First-principles data

Formula & Symmetry & System & experiment & Functional & Remark & Mean atomic volume [Å3/atom] \\
\hline
Ti2N2O & No. 36 & - & - & PW91 & - & 16.7 \\
Co3Ni5Si8 & No. 6 & -2% uniaxial strain along [001] & - & SevenNet-l3i5 (machine-learned potential) & - & 12.0 \\
ordered HfSn0.5Si0.5O4 & No. 44 & - & - & MACE-MPA-0 (machine-learned potential) & - & 11.5 \\
α-Zr & No. 194 & - & volume 23.28 Å³/atom (diffraction) & DFT-PBEsol & - & 22.4 \\
Ge2SbGaTe5 & No. 156 & -0.5% biaxial strain in the (0001) plane & - & rev-vdW-DF2 & - & 28.2 \\
ordered W0.5Mo0.5N & No. 25 & -1.5% uniaxial strain along [001] & - & DFT-PBE & - & 10.2 \\
SrIn2P2 & P63/mmc & - & volume 25.86 Å³/atom (90 K, diffraction) & RPBE & - & 28.1 \\
TiTaCoAl3 & Amm2 & +0.75% biaxial strain in the (010) plane & - & vdW-DF-cx & - & 14.9 \\
Al3PNSb & No. 44 & - & - & PBE+D4 & - & 18.5 \\
TiSiO4 & No. 187 & - & - & DFT (r2SCAN) & - & 20.4 \\
Au3Ga3Se5Te & No. 8 & - & - & PBE+D3(BJ) & - & 24.6 \\
CSi5 & No. 119 & - & - & DFT-PBEsol & - & 16.4 \\
ordered SrTi0.5Zr0.5O3 & No. 123 & at 3 GPa & - & rigid-ion Morse (force field) & - & 13.1 \\
PbHgI4 & No. 156 & - & - & PBE+D3(BJ) & - & 38.8 \\
YAlIn2N4 & Pmm2 & - & - & DFT-PBEsol & - & 12.1 \\
ordered Sc0.75In0.25N & No. 123 & - & - & PET-OMat-S (machine-learned potential) & - & 11.9 \\
K2Fe2As2O9 & No. 2 & - & - & PBE+U & - & 18.0 \\
SrFe2Al2O6 & No. 108 & - & - & PBE+U & - & 15.1 \\
SnOSe & No. 198 & - & - & DFT-PBEsol & - & 17.1 \\
ordered Ta0.5Nb0.5HfSi2 & No. 47 & - & - & PET-OMat-S (machine-learned potential) & - & 16.8 \\
GeSi13 & No. 160 & +3.6% biaxial strain in the (0001) plane & - & DFT-PBEsol & - & 21.4 \\
rock salt GeSe & - & - & GeSe (Pnma): volume 22.57 Å³/atom (diffraction) & DFT (LDA) & - & 21.0 \\
Ca2TiMnO6 & No. 123 & - & - & MACE-MPA-0 (machine-learned potential) & not the ground state & 11.4 \\
NbAl5 & No. 182 & - & - & PET-OMAD-S (machine-learned potential) & - & 15.9 \\